Simulation summary

Task: estimate the BEEF-vdW result for C15 HfV₂.
Answer: μ_spin(V) 0.00 μ_B

Q: What does r2SCAN+rVV10 give for layered LiVO₂?
A: The μ_spin(V) is 1.40 μ_B.

Q: What does PBE give for MoPt2-type VPt₂ (Immm)?
A: The μ_spin(V) is 0.00 μ_B.

Task: estimate the BEEF-vdW result for corundum-type vanadium sesquioxide (R3̄c).
Answer: μ_spin(V) 1.30 μ_B
As measured, V2O3 (R-3c) has an ordered moment of 1.2 μB (for V).

Task: estimate the r2SCAN-L result for pentavanadium trisilicide (I4/mcm).
Answer: μ_spin(V) 0.00 μ_B

Q: What does BEEF-vdW give for AlV₄S₈ (F4̄3m)?
A: The μ_spin(V) is 1.11 μ_B.

Q: What does RPBE give for Ru2VGe (Fm-3m)?
A: The μ_spin(V) is 1.00 μ_B.

Task: estimate the r²SCAN result for tetravanadium heptoxide (P1̄).
Answer: μ_spin(V) 1.29 μ_B

Task: estimate the BEEF-vdW result for 1T-vanadium diselenide.
Answer: μ_spin(V) 1.09 μ_B

Q: What does PBE give for calcite-type vanadium borate (R3̄c)?
A: The μ_spin(V) is 1.59 μ_B.

Q: What does B3LYP give for α-VIr (Cmmm)?
A: The μ_spin(V) is 0.74 μ_B.

Task: estimate the r2SCAN+D3 result for Heusler Ni₂VSn (Fm3̄m).
Answer: μ_spin(V) 1.52 μ_B

Task: estimate the revPBE result for D022 VNi₃.
Answer: μ_spin(V) 0.00 μ_B and μ_spin(Ni) 0.00 μ_B

Task: estimate the AM05 result for NaV2O4 (C2/c).
Answer: μ_spin(V) 0.00 μ_B

Task: estimate the rev-vdW-DF2 result for C15 ZrV2 (Fd-3m).
Answer: μ_spin(V) 0.00 μ_B

Task: estimate the vdW-DF3-opt2 result for A15 V3Si (Pm-3n).
Answer: μ_spin(V) 0.00 μ_B

Q: What does HSEsol give for Ru₂VSi (Fm3̄m)?
A: The μ_spin(V) is 1.03 μ_B.

Task: estimate the r2SCAN+D3 result for CdI2-type vanadium(II) chloride (P3̄m1).
Answer: μ_spin(V) 2.42 μ_B

Task: estimate the HSEsol result for rocksalt vanadium monoxide.
Answer: μ_spin(V) 2.10 μ_B

Task: estimate the optB88-vdW result for V₅Ge₃ (I4/mcm).
Answer: μ_spin(V) 0.00 μ_B

Q: What does MS2 give for lacunar spinel GaV₄Se₈ (F4̄3m)?
A: The μ_spin(V) is 1.23 μ_B.

Q: What does B3LYP give for Pb₂(VO)₃(SeO₃)₅ (Pnma)?
A: The μ_spin(V) is 0.70 μ_B.

Q: What does r2SCAN0 give for KV₄O₁₀ (Cmcm)?
A: The μ_spin(V) is 0.35 μ_B.

Task: estimate the B3LYP result for vanadium(III) chloride (R3̄).
Answer: μ_spin(V) 1.76 μ_B

Task: estimate the PBEsol with its own U and V result for vanadyl molybdate (P4/n) (on the r2SCAN+U+rVV10 structure).
Answer: μ_spin(V) 0.70 μ_B
Measurements on it find an ordered moment of 0.41 μB (for V, 2 K, neutron powder diffraction).

Task: estimate the PBE result for vanadium(III) oxychloride (Pmmn).
Answer: μ_spin(V) 1.47 μ_B
Experiment gives it an ordered moment of 1.3 μB (for V, 2 K, neutron powder diffraction).

Q: What does vdW-DF2 give for VCo₃ (P6₃/mmc)?
A: The μ_spin(V) is 0.00 μ_B and the μ_spin(Co) is 0.00 μ_B.

Q: What does HSE06 give for D022 vanadium trialuminide?
A: The μ_spin(V) is 0.00 μ_B.

Task: estimate the r2SCAN+D3 result for hexavanadium tridecaoxide (C2/m).
Answer: μ_spin(V) 0.74 μ_B and μ_spin(O) 0.14 μ_B

Q: What does r2SCANh give for V₂CAs (P6₃/mmc)?
A: The μ_spin(V) is 0.00 μ_B.

Q: What does LAK give for BaV₆O₁₁ (P6₃/mmc)?
A: The μ_spin(V) is 1.44 μ_B.

Q: What does r2SCAN+U give for Magnéli phase V₅O₉ (P1̄)?
A: The μ_spin(V) is 1.42 μ_B.